We ran EAM (force field) on TiW6 [Fmmm] and found that its Hill-averaged shear modulus GH is 128.3 GPa and its Hill Young's modulus EH is 330.7 GPa.
When TaReS2Se2 [P3m1] is calculated with PBE+D3(BJ), the DOS within ~0.2 eV of EF is 0.711 states/eV per atom, the spin polarization P close to the Fermi level is 9.25 % and the highest spin moment of any atom is 0.241 Bohr magnetons.
When La3MnPbO8 [Cmcm] is calculated with DFT-r2SCAN, the magnetization M is 0.15 μB per atom.
When W2AlN3 [Immm] is calculated with DFT-PBEsol, the DOS within ~0.2 eV of EF is 0.258 states/eV per atom.
When Hg2SeTe [P-4m2] (-1.5% [001] uniaxial strain) is calculated with DFT (LDA) (remark: without LO-TO splitting), the highest optical phonon frequency at Γ is 160 cm-1.
When Hf2CoNi3Si4 [C222] (ε_biax = -2.25% in the (100) plane, all other strains zero) is calculated with DFT-PBE, the DOS within ~0.2 eV of EF is 0.522 states/eV per atom, the spin polarization P close to the Fermi level is 0.56 %, the highest spin moment of any atom is 0.507 Bohr magnetons, the elastic strain energy is 19.90 meV per atom and the average in-plane stress (tensile positive) is -10.79 GPa.
When ReVS2Se2 [P3m1] is calculated with DFT-PBE, the calculated band gap is 0.00 eV.
When Na2MoO4 [Fd-3m] (ε_biax = +2% in the (001) plane) is calculated with DFT-r2SCAN, the average volume per atom is 13.7 Å³ per atom. In experiments on unstrained Na2MoO4 (Fd-3m), the volume is 13.50 Å³/atom (298 K, diffraction).
When cubic spinel CdIn2O4 is calculated with RPBE, the enthalpy of formation is -1.33 eV atom⁻¹.
When TaNbN2 [C2/m] (ε_biax = -3% in the (001) plane) is calculated with DFT-PBE, the DOS within ~0.2 eV of EF is 0.178 states/eV per atom, the elastic strain energy is 42.68 meV per atom and the average in-plane stress (tensile positive) is -22.36 GPa.
We ran MACE-MPA-0 (machine-learned potential) on AlTaN2O [Fmmm] and found that its enthalpy of formation is -1.04 eV atom⁻¹.
When VMn [Pm-3m] is calculated with DFT-PBEsol, the elastic stiffness coefficient c44 is 94.62 GPa, the direction-averaged Drude plasma frequency is 4.918 eV, the direction-averaged ρλ is 12.70 10⁻¹⁶ Ω m², the polycrystalline Poisson's ratio ν (Hill average) is 0.292, the longitudinal sound speed in the polycrystalline material is 7.528 km/s and the S-wave velocity of the polycrystalline material is 4.083 km/s.
We ran TPSS on HfZrO4 [P-4m2] (+0.75% biaxial strain in the (001) plane) and found that its calculated direct gap Eg,dir is 4.448 eV.
When MgSnSb2 [R3m] is calculated with DFT-r2SCAN, the calculated band gap is 0.00 eV.
When CsTiBr3 [P6_3/mmc] (ε_biax = +3% in the (0001) plane) is calculated with DFT-PBEsol (remark: doubtful: the k-mesh, or the interpolation on it, may be too coarse), the magnetization M is 0.28 μB per atom.
We ran WC on Pd [Fm-3m] and found that its elastic stiffness coefficient c44 is 84.01 GPa, its polycrystalline Poisson's ratio ν (Hill average) is 0.372, its longitudinal sound speed in the polycrystalline material is 4.790 km/s, its S-wave velocity of the polycrystalline material is 2.162 km/s and its θD from elastic constants is 296.3 K. Experimentally, Pd (Fm-3m) has a C44 of 71.2 GPa (single crystal), a Poisson's ratio of 0.393 (polycrystal, 291 K, cast), a longitudinal speed of sound of 4540 m/s (fcc, 293 K), a transverse speed of sound of 1932 m/s (polycrystal, 293 K) and a Debye temperature of 274 K (fcc).
When Ca3SiSe [Imma] (-3% biaxial strain in the (001) plane) is calculated with DFT-PBEsol (remark: without LO-TO splitting), the highest optical phonon frequency at Γ is 301 cm-1.
We ran DFT-PBE on PtAuSn8 [C222] and found that its mass per unit volume is 8.702 g/cc, its nearest-neighbor distance averaged over all atoms is 2.842 Å, its length of lattice vector a is 6.570 Å, its b-axis lattice constant is 11.76 Å, its lattice parameter c is 6.629 Å and its ⟨dNN⟩ (Pt site, 8-fold coordination) is 2.835 Å.
We ran SevenNet-0 (machine-learned potential) on MnFePtNi5 [Immm] (+2% uniaxial strain along [001]) and found that its average volume per atom is 11.9 Å³ per atom.
We ran MACE-MPA-0 (machine-learned potential) on YAg3C [Pm-3m] and found that its average volume per atom is 18.3 Å³ per atom.
When ScAlO3 [I4/mcm] (in the YAlO3 lattice) is calculated with DFT-PBE (remark: doubtful), the direction-averaged hole mass mh (harmonic mean) is 1.118 m₀.
We ran DFT-PBE on a sheet of HfZrSe4 (+3% uniaxial strain along a shortest lattice vector, other dimensions held) and found that its conduction band minimum below the vacuum level is 5.13 eV.
When Ba2SrTi3O9 [Amm2] (ε_biax = +2.4% in the (001) plane) is calculated with rigid-ion Morse (force field) (remark: doubtful), the elastic strain energy is 14.86 meV per atom and the average in-plane stress (tensile positive) is 7.606 GPa.
We ran PET-MAD-S 1.6 (machine-learned potential) on Au3Se2 [P-42_1m] and found that its average volume per atom is 22.7 Å³ per atom.